Calculated properties

cristobalite-type germanium(IV) oxide [P4₁2₁2, No. 92] | r2SCAN | pressure coefficient of the highest-frequency mode -7.1 cm-1/GPa | Gruneisen parameter of the highest phonon mode -0.15 | lowest Grüneisen parameter among modes from 50 cm-1 upward -0.17 | B 20 GPa; vs expt.: GeO2 (P42/mnm): bulk modulus 247 GPa (powder, diamond-anvil X-ray diffraction)
Be₂SnGeP₄ [I4̄, No. 82], CB electrons | r²SCAN + SOC | Seebeck coefficient at 300 K and a carrier concentration of 1e+18 cm⁻³ -442 uV/K | Seebeck coefficient at 300 K and a carrier concentration of 1e+19 cm⁻³ -250 uV/K | Seebeck coefficient at 300 K and a carrier concentration of 1e+20 cm⁻³ -102 uV/K | Seebeck coefficient at 300 K and a carrier concentration of 1e+21 cm⁻³ -43 uV/K
Ba₆TeSe₂S₃ [C2/m, No. 12], p-type carriers | r²SCAN + SOC | Seebeck coefficient at 300 K and a carrier concentration of 1e+18 cm⁻³ 488 uV/K | Seebeck coefficient at 300 K and a carrier concentration of 1e+19 cm⁻³ 292 uV/K | Seebeck coefficient at 300 K and a carrier concentration of 1e+20 cm⁻³ 116 uV/K | Seebeck coefficient at 300 K and a carrier concentration of 1e+21 cm⁻³ 27 uV/K
LiAlB₁₄ [Imma, No. 74], p-type carriers | r²SCAN + SOC | maximum PF/τ at 300 K with a Seebeck coefficient of at least 100 μV/K in magnitude 11 ×10¹⁰ W/(m K² s)
Y₃CuSnS₇ [P6₃, No. 173] | r2SCAN (remark: signs depend on the cell's orientation) | optical-phonon contribution to the Pockels tensor element r33 -0.70 pm/V | optical-phonon contribution to the Pockels tensor element r51 0.93 pm/V | optical-phonon contribution to the Pockels tensor element r13 0.53 pm/V | optical-phonon contribution to the Pockels tensor element r41 0.06 pm/V
ZnSnGe2O6 [C2/c] | r2SCAN | Zn RMS displacement per axis at 298 K 0.122 angstrom | Sn RMS displacement per axis at 298 K 0.107 angstrom | Ge RMS displacement per axis at 298 K 0.088 angstrom | O RMS displacement per axis at 298 K 0.129 angstrom
BeCdSi2P4 [I-4] | r2SCAN | phonon cut-off frequency ν_max 544 cm⁻¹ | highest zone-center longitudinal optical phonon frequency 544 cm⁻¹ | mean vibrational frequency 314 cm⁻¹ | first-moment Debye temperature 603 K | largest phonon band gap 29 cm⁻¹ | vibrational energy at 0 K 58.5 meV/atom
CdZn3Te4 [P-43m] | r²SCAN+rVV10 and r²SCAN (remark: signs depend on the cell's orientation) | piezoelectric modulus e14 -0.01 C/m²
BaBiMgF7 [P21/c] | r2SCAN | √⟨u_a²⟩ of Ba at 298 K 0.121 angstrom | root-mean-square displacement of barium atoms along b at 298 K 0.098 angstrom | root mean square atomic displacement (Ba, ∥ c, 298 K) 0.116 angstrom | √⟨u_a²⟩ of Bi at 298 K 0.099 angstrom | root-mean-square displacement of bismuth atoms along b at 298 K 0.087 angstrom | root mean square atomic displacement (Bi, ∥ c, 298 K) 0.099 angstrom
BiIn₃S₄ [Cc, No. 9] | r²SCAN+rVV10 | V/N 25.4 Å^3/atom
BaCuTeF [P4/nmm] | HSE06 + SOC | undoped Seebeck coefficient at 900 K in the density-of-states scattering model -773 uV/K
Mg₂ZnTe₃ [Cc, No. 9], at 300 K | r²SCAN+rVV10 | size of cubic forces relative to harmonic forces in per cent for classical thermal motion 22 | % of heat-carrying phonon scattering from 4ph processes 18
magnesium ditantalate [P321, No. 150], at 600 K | r2SCAN | ω at 50% κph accumulation 55 cm⁻¹ | ω at 90% κph accumulation 155 cm⁻¹
stannite Cu₂ZnSiTe₄ [I4̄2m, No. 121], CB electrons | r²SCAN + SOC (remark: The undoped crystal's own electrons and holes change the coefficient by 10 μV/K or more up to 10¹⁸ per cm³ at 600 K and up to 10¹⁹ at 900 K, and the second set's often at heavier doping and lower temperature too. Those values hang on the gap, and on giving electrons and holes the same relaxation time. r2SCAN usually makes a gap too narrow. HSE06 gives these bands a gap of 0.84 eV) | Seebeck coefficient at 600 K and a carrier concentration of 1e+18 cm⁻³ -292 uV/K | Seebeck coefficient at 600 K and a carrier concentration of 1e+19 cm⁻³ -275 uV/K | Seebeck coefficient at 600 K and a carrier concentration of 1e+20 cm⁻³ -119 uV/K | Seebeck coefficient at 600 K and a carrier concentration of 1e+21 cm⁻³ -57 uV/K
Sr₃WN₄ [Pmn2₁, No. 31], p-type carriers | HSE06 + SOC | peak thermoelectric power factor per relaxation time at 300 K 8.3 ×10¹⁰ W/(m K² s) | peak thermoelectric power factor per relaxation time at 600 K 20 ×10¹⁰ W/(m K² s) | peak thermoelectric power factor per relaxation time at 900 K 24 ×10¹⁰ W/(m K² s)
Cu₃TaTe₂S₂ [Cmm2, No. 35] | r2SCAN (remark: signs depend on the cell's orientation) | electronic contribution to the Pockels coefficient r51 -1.73 pm/V | electronic contribution to the Pockels coefficient r33 1.74 pm/V | electronic contribution to the Pockels coefficient r13 -1.51 pm/V | electronic contribution to the Pockels coefficient r23 0.37 pm/V | electronic contribution to the Pockels coefficient r42 0.37 pm/V
RbScO₂ [R3̄m, No. 166], CB electrons | HSE06 + SOC | Seebeck coefficient at 900 K and a carrier concentration of 1e+18 cm⁻³ -676 uV/K | Seebeck coefficient at 900 K and a carrier concentration of 1e+19 cm⁻³ -478 uV/K | Seebeck coefficient at 900 K and a carrier concentration of 1e+20 cm⁻³ -283 uV/K | Seebeck coefficient at 900 K and a carrier concentration of 1e+21 cm⁻³ -113 uV/K
BiRhTiO6 [P312], at 600 K | r2SCAN | size of cubic forces relative to harmonic forces in per cent for classical thermal motion 23 | % of heat-carrying phonon scattering from 4ph processes 11 | percentage of lattice thermal conductivity from wave-like tunnelling 15
SrHfGe₂O₇ [C2, No. 5], at 600 K | r2SCAN | lattice component of thermal conductivity (κl) 1.8 W m⁻¹ K⁻¹ | phonon thermal conductivity of the isotopically pure crystal 1.8 W m⁻¹ K⁻¹ | lattice thermal conductivity at a crystallite size of 100 nm 1.6 W m⁻¹ K⁻¹ | thermal diffusivity due to phonons 0.65 mm²/s | volumetric heat capacity at constant volume 2.74 MJ/(m³ K) | anharmonic linewidth/frequency (heat-capacity-weighted, %) 6.0
GeVMoO₆ [Pc, No. 7] | r²SCAN+U and HSE06 (remark: signs depend on the cell's orientation) | piezoelectric modulus e31 0.31 C/m² | piezoelectric modulus e32 0.34 C/m² | piezoelectric modulus e33 -0.14 C/m² | piezoelectric modulus e35 -0.12 C/m²
Bi₂AsS₂ [C2/m, No. 12] | r²SCAN and r²SCAN+rVV10 | ωLO,max 302 cm⁻¹
MnFe₂F₈ [I4̄2m, No. 121] | r²SCAN+U and HSE06 | electronic dielectric constant 2.81 | phonon contribution to the static permittivity 14.6 | refractive index (RI) 1.68 | birefringence Δn 0.050 | below-gap reflectance 0.064 | electronic dipole polarizability 11.3 Å³ per formula unit
ferroelectric sodium nitrite | r2SCAN | Na RMS displacement per axis at 0 K 0.070 angstrom | N RMS displacement per axis at 0 K 0.072 angstrom | O RMS displacement per axis at 0 K 0.077 angstrom
scandium metaphosphate [Cc, No. 9] | r2SCAN (remark: signs depend on the cell's orientation) | piezoelectric charge coefficient d31 0.4 pC/N | piezoelectric charge coefficient d32 -0.8 pC/N | piezoelectric charge coefficient d33 1.3 pC/N | piezoelectric charge coefficient d35 1.8 pC/N